First-principles data

Calculations on a neutral Be atom interacting with a neutral Sb atom in vacuum (ΔE = E_pair − ΣE_atom, lowest electronic state identified) with scalar-relativistic Hartree-Fock (remark: not checked against measurements) yield a potential energy of interaction with the atoms 0.9 Å apart of 69.21 eV, a potential energy of interaction with the atoms 1 Å apart of 46.51 eV, a potential energy of interaction with the atoms 1.1 Å apart of 32.21 eV, a potential energy of interaction with the atoms 1.2 Å apart of 22.74 eV, a potential energy of interaction with the atoms 1.3 Å apart of 16.18 eV and a potential energy of interaction with the atoms 1.4 Å apart of 11.54 eV.
Calculations on Ge at the Al position in intermetallic Al₃Sc (Pm3̄m, #221) with PBEsol on r2SCAN geometries (remark: not checked against measurements) yield a dissolution energy of Ge with elemental bulk Ge and Al as reference states of 0.12 eV.
With rev-vdW-DF2, we obtain for atomic I adsorbed on Mo/N-terminated β-Mo2N(001) a shortest I-Mo distance (adsorbate I, surface Mo) of 2.98 Å.
As measured, Ta2Se (P4/nmm) has a = 3.375, c = 9.832 Å (diffraction). Calculations on tantalum selenide (Ta₂Se) (P4/nmm, #129) with r2SCAN meta-GGA (remark: without dispersion, so weakly bound layers or chains may lie too far apart) yield an a-axis length of 3.375 Å and a length of lattice vector c of 10.286 Å.
With PBEsol ΔSCF on r2SCAN+rVV10 geometries, we obtain for a C atom (in C5H2F6O2; bonded to O and 2 C, and to C of the surface) of reacted hexafluoroacetylacetone (enol) (turned into C6H5F6O2 (with CH3 from the slab, on Si)) on amorphous SiO₂ surface at a coverage of 4.1 Si-CH₃ groups per nm² (coverage = 0.69/nm2) (remark: its lab check passed, but had no case like this; one small patch, and a learned potential made the glass; other products may be lower) an EB(C 1s) (adsorbate-free surface E_vac = 0, calibrated to one experimental line) of 292.87 eV.
With optB88-vdW//r2SCAN+rVV10, we obtain for the reaction N-H* + Hf(NMe2)4 → N-Hf(NMe2)3* + HNMe2 (Hf(NMe2)4 = tetrakis(dimethylamido)hafnium) at a full inhibitor layer of butyltrihydroxysilane (bound by Si(nBu)(OH)3 + NH2* → SiC4H11O3* + NH3; 3.4 per nm²), less one molecule per cell, on non-crystalline Si₃N₄ with 4.3 surface NH₂ and 4.3 surface NH per square nanometer (in-plane cell area 1.16 nm²) (remark: not checked against measurements; its edge-sharing tetrahedra may be unusually reactive; one patch of a glass that a learned potential made; the reference layer relaxed to a lower form; the separated products may be too high; the slab has a lower form) a reaction energy to the fully separated products, referenced to the separated reactants of -0.33 eV.
Calculations on a freestanding HfO₂ membrane with (001) faces and 2 cation layers, derived from the antipolar orthorhombic Pbca polymorph (pristine surface, indexed using lattice parameters 10.0, 5.2 and 5.0 Å) with HSE06 on r2SCAN+rVV10 geometries (remark: not checked against measurements) yield an E_rel of the parent crystal (reference: bulk monoclinic P21/c) of 57.8 meV per cation.
Calculations on copper arsenide (Cu₂As) (P4/nmm, #129) with PBEsol + Boltzmann transport (remark: the same calculation in r2SCAN missed its lab check) yield a ρa(373 K), phonon-limited of 15.1 μΩ-cm, a phonon-limited electrical resistivity along c at 373 K of 19.4 μΩ-cm and an orientationally averaged phonon-limited resistivity at 373 K of 16.3 μΩ-cm.
Calculations on an extra Pt atom in amorphous Ti37Al27C36 (relaxed from the largest voids, mean over sites) with PBEsol on r2SCAN geometries (remark: not checked against measurements; a learned potential made the glass) yield a solution energy with respect to elemental bulk Pt of -1.56 eV.
Calculations on an O atom (bonded to 2 In and 2 Zn; 2.51 Å from the defect) at an O vacancy (charge +2; the missing O was bonded to 1 In, 1 Ga and 1 Zn; nearest metals Zn at 2.3 Å, Ga at 2.7 Å, In at 3.0 Å, In at 3.1 Å and Ga at 3.4 Å) in amorphous In-Ga-Zn oxide (In:Ga:Zn = 2:1:2) with LAK on r2SCAN geometries (remark: such values missed their lab check; a learned potential made the glass; the sign means little, as η is near 1) yield a C_Q (e²qQ/h) of ¹⁷O of -2.08 MHz.
Calculations on the Σ9 (552)/(-1-12)[1-10] asymmetric tilt grain boundary in CsCl-type NiAl with DFT (PBEsol) (remark: not checked against measurements; may depend on the cell's size) yield a GBE (grain boundary energy) of 1.160 J m⁻².
With PBEsol (partly with r2SCAN force constants) + T-matrix and Boltzmann transport, we obtain for Si at the Zn position in wurtzite ZnO (defect charge +2, concentration 1e20 cm⁻³, carrier-phonon scattering not included) (remark: the same calculation in r2SCAN missed its lab check on dopants that give free carriers; the defect's scattering is probably a little low; the longest shear waves are probably too slow) a mean defect-induced phonon scattering rate at 0.5 THz of 0.023 ns⁻¹ and a mean defect-induced phonon scattering rate at 1 THz of 0.37 ns⁻¹.
Calculations on vacant O site in low-density amorphous InGaZnO₄ (mass density 5.53 g/cm³) (EF at CBM, ½O₂ as reference state, 168-atom structure no. 5) with HISS (remark: a learned potential made the glass; not checked against measurements) yield a formation energy of the most favorable site in the 0 charge state of 3.01 eV.
Calculations on a complex of the H interstitial and a Si vacancy in zinc-blende Si₀.₅Ge₀.₅ (an ordered alloy, charge -2, spin 1/2, about Cs symmetry, nucleus: Si with 4 Ge at 2.40 to 2.42 Å, 6.3 Å from the atom with the most spin, mean of 2 alike) with DD-PBE0 on HSE06 geometries (remark: the isotropic part lacks core polarization) yield a Fermi-contact hyperfine coupling a for silicon-29 of -10.8 MHz and an anisotropic ²⁹Si hyperfine constant b (A∥ = a + 2b) of -2.29 MHz.
Calculations on the gas-phase abstraction Cu(iPr-amd) + H → Cu(CH3CH(CH3)NC(CH2)NCH(CH3)CH3) + H2 (iPr-amd: N,N'-diisopropylacetamidinate) with PW6B95-D3(BJ)//ωB97X-D3(BJ) (remark: the same calculation in ωB97M-V missed its lab check on activation energies) yield an enthalpy barrier at 298 K with respect to the free reactants on the doublet potential energy surface of 20.9 kJ mol⁻¹.
With ωB97X-D3(BJ), we obtain for gaseous Ta(NH2NH)Cl4 a dipole moment of 6.92 D.